Simulation summary

* Sr₂RuNbO₆ (I4/m), -1.5% biaxial strain in the (001) plane: SevenNet-l3i5 (machine-learned potential) atomic volume 12.8 Å³ per atom
* PdCd (P6̄m2): PBEsol atomic volume 16.6 Å³ per atom; vs measured: PdCd (P4/mmm): volume = 16.64 Å³/atom (diffraction)
* Co2Cu (P4/mmm): PBEsol atomic volume 13.0 Å³ per atom
* Hf₅N₅O₂ (C2/m): PBEsol atomic volume 11.3 Å³ per atom
* TaVO₅ (Pm), at 6 GPa: r2SCAN atomic volume 11.7 Å³ per atom; vs measured: TaVO5 (Pnma) at ambient pressure: volume = 16.19 Å³/atom (diffraction)
* AlGa₃O₆ (Cm): PBEsol (remark: doubtful) atomic volume 10.3 Å³ per atom
* HgZn₃S₄ (Pm), at 4.5 GPa: PBE+D3 atomic volume 20.1 Å³ per atom
* Al₂PAs (R3m): PET-OMat-S+D3(BJ) (machine-learned potential) atomic volume 21.5 Å³ per atom
* rock-salt InN (Fm-3m): PBE atomic volume 13.0 Å³ per atom; vs measured: InN (P63mc): volume = 15.39 Å³/atom (diffraction)
* Ga₃InP₄ (Cm): MACE-MPA-0 (machine-learned potential) atomic volume 22.4 Å³ per atom
* TaMoS₄ (Cm), -1.5% biaxial strain in the (100) plane: PBE+D3(BJ) atomic volume 17.3 Å³ per atom
* InGa₃N₄ (Cm), +3% biaxial strain in the (100) plane: PBE atomic volume 13.5 Å³ per atom
* CaSrPb2O6 (P4/mmm): SevenNet-l3i5 (machine-learned potential) atomic volume 15.6 Å³ per atom
* Pb₄C₃Ge (P3m1): rev-vdW-DF2 atomic volume 21.9 Å³ per atom
* Rb4PCl (P-6m2), at 0.5 GPa: PBEsol atomic volume 33.6 Å³ per atom
* Mo₃NbS₈ (P6̄m2): GFN1-xTB (tight binding) (remark: doubtful: it relaxed to a cell whose proportions differ from the given one's by over 8%) atomic volume 17.4 Å³ per atom